Simulation summary

Within WC, BaCa3Pd in Pm-3m is found to have a volume of 36.1 Å^3/atom.
In the lab, Si0.5Ge0.5 (diamond-type random alloy, Fd-3m) shows a highest zone-centre phonon of 490 cm⁻¹ (film, 300 K, Raman scattering). Within r²SCAN, zinc-blende SiGe (+2.4% uniaxial deformation along [001]) (remark: without LO-TO splitting) is found to have a highest-frequency Γ mode without LO–TO splitting of 411 cm-1.
BaSrAlNbO6 in F-43m was studied in LDA, where its calculated bandgap energy equals 3.14 eV.
W2V2CN3 in Pm was studied in LDA (remark: doubtful: it includes the strain energy of another functional's geometry), where its heat of formation equals -0.72 eV/atom.
PbSn2ZnTe4 in C2/m was studied in PET-MAD-S 1.6 (machine-learned potential), where its Voigt–Reuss–Hill shear modulus equals 12.29 GPa, its Hill-averaged Young's modulus equals 33.43 GPa, its Poisson's ratio (Voigt–Reuss–Hill average) equals 0.360, its longitudinal sound velocity vl (polycrystalline) equals 2.853 km/s, its shear sound speed (polycrystalline) equals 1.334 km/s and its θD^el equals 142.8 K.
B2 IrAl (-0.75% uniaxial deformation along [001]) was studied in PET-OMat-S (machine-learned potential), where its E_strain equals 0.490 meV atom⁻¹ and its uniaxial tensile stress (negative in compression) equals -1.602 GPa.
CsKGeCl6 in F-43m was studied in LDA (remark: doubtful), where its reciprocal of the direction-averaged inverse hole effective mass equals 1.662 mₑ.
Within vdW-DF2, HfSSe in P3m1 (pressurized to 6 GPa) is found to have a calculated bandgap energy of 0.37 eV.
Within HSE, Sr4S3Se in Pm-3m is found to have a calculated bandgap energy of 3.36 eV.
Within r²SCAN, BiAlF6 in R-3 (pressurized to 4 GPa) is found to have a lowest optical phonon frequency at Γ (imaginary shown as negative) of 110.4 cm-1.
Within GGA-PBEsol, Rb4MgP2 in R-3m (remark: without LO-TO splitting) is found to have a highest-frequency Γ mode without LO–TO splitting of 461 cm-1.
Within PET-OMat-S (machine-learned potential), Al4PAs3 in C2/m is found to have a heat of formation of -0.23 eV/atom.
Within r2SCAN+D4, silicon ditelluride (SiTe2) in C2/c is found to have a calculated bandgap energy of 0.52 eV.
MgSnTe2 in P3m1 was studied in SevenNet-l3i5 (machine-learned potential), where its Voigt–Reuss–Hill shear modulus equals 10.12 GPa, its Hill-averaged Young's modulus equals 27.32 GPa, its second-order elastic constant C11 equals 44.64 GPa, its second-order elastic constant C12 equals 21.90 GPa, its second-order elastic constant C13 equals 23.54 GPa and its second-order elastic constant C33 equals 46.89 GPa.
Within HSE, MnFe2Pd3 in P4/mmm (remark: not the ground state; doubtful: it relaxed to a cell whose proportions differ from the given one's by over 8%) is found to have a net spin moment of 1.99 μB/atom.
Within PET-OMat-S (machine-learned potential), Mg3CdO4 in Pmm2 is found to have a Voigt–Reuss–Hill shear modulus of 47.05 GPa, a Hill-averaged Young's modulus of 124.4 GPa, a Poisson's ratio (Voigt–Reuss–Hill average) of 0.322, a longitudinal sound velocity vl (polycrystalline) of 6.628 km/s, a shear sound speed (polycrystalline) of 3.396 km/s and a θD^el of 485.6 K.